Simulation summary

HSE06@PBE predicts that ZrGeSi2N4O2 [P1] has a calculated E_gap of 4.80 eV.
GGA-PBE predicts that the (1 1 0) face of CsCl-type TiRu (6.5 Å thin film) has an average nearest-neighbor distance ⟨dNN⟩ of 2.621 Å, a separation of the film's two opposite outermost atomic planes of 4.341 Å and a min. internuclear distance of 2.581 Å.
HSE06 hybrid DFT predicts that Bi on the Ge site in MgGeN₂ [No. 156] (biaxially strained by -0.5% in the ordered crystal's own (0001) plane, 1 out of 9) (remark: doubtful) has a calculated maximum bandgap in the neighbourhood of the Fermi energy of 0.407 eV, a net magnetic moment of the simulation cell (spin only) of 0.997 μ_B and a largest local spin magnetic moment μ_spin of 0.182 μ_B. In experiments on MgGeN2 (Pna21), the band gap is 4.28 eV (film, optical transmittance).
GGA-PBE gives the (1 0 0) face of Ag₂CuSn [No. 31] (9.2 Å thin film) a workfunction of 4.50 eV.
PBE+D3(BJ) gives a sheet of 3R-MoSSe [R3m] (4 layers) (remark: doubtful: the gap is so narrow that the bands may be crossed or inverted) a calculated E_gap of 0.02 eV. In the lab, MoSSe (P3m1) shows an optical gap of 1.68 eV (film, 1 layer, photoluminescence).
rSCAN predicts that the (1 1 0) face of CsCl-type LiAg (6.7 Å thin film) has a workfunction of 3.74 eV.
GGA-PBE predicts that BaSrTiVO₆ [No. 47] has a mean interatomic distance between barium and its 12 nearest neighbouring atoms of 2.806 Å.
PBE+D3(BJ) predicts that a two-dimensional crystal of MoSTe [No. 186] (1L) has an energy of cleavage of 0.69 J/m².
HSEsol gives the neutral Cu vacancy (site 1 of 2) in francisite (Cu₃BiSe₂O₈Cl) (30 atoms/cell) a calculated energy gap between occupied and unoccupied states of 1.070 eV, a net magnetic moment of the simulation cell (spin only) of 3 μ_B and a largest local spin magnetic moment μ_spin of 0.716 μ_B.
PBE+D3(BJ) predicts that Zn2NCl [P3m1] (remark: doubtful) has an elastic modulus C44 of 4.54 GPa and a ν (Hill average) of 0.353.
GGA-PBEsol predicts that ordered Sn₀.₅Si₀.₅O₂ [No. 3] has a cell parameter a of 5.752 Å, a b of 4.985 Å and a unit-cell parameter c of 9.318 Å.
rSCAN predicts that CrSBr [Pmmn] has a magnetization M of 1.00 Bohr magnetons per atom. In experiments on CrSBr (Pmmn), the saturation moment per atom is 0.9167 μB (orthorhombic layered van der Waals, single crystal, in a saturating field, magnetization).
MACE-MPA-0+D3(BJ) (machine-learned potential) predicts that the (0 1 0) face of Nb₂O₅ [No. 59] (12.9 Å thin film) has a surface energy per unit area of 0.91 J/m².
WC predicts that the (1 0 0) face of InGa₂N₃ [No. 36] (9.9 Å thin film) (remark: doubtful: it includes the strain energy of another functional's geometry) has a surface energy per unit area of 1.81 J/m².
PET-OMAD-S (machine-learned potential) predicts that ordered Ge₀.₅Si₄.₅C [No. 156] has a modulus of rigidity (Hill average) of 53.80 GPa, a modulus of elasticity (Hill average) of 136.6 GPa, an elastic modulus C11 of 162.7 GPa, an elastic modulus C12 of 45.21 GPa, an elastic modulus C13 of 62.43 GPa and an elastic modulus C33 of 244.0 GPa.
GGA-PBEsol predicts that the (1 1 0) face of Li₂ClF [No. 123] (11.8 Å thin film) has an E_vac − E_VBM of 7.42 eV.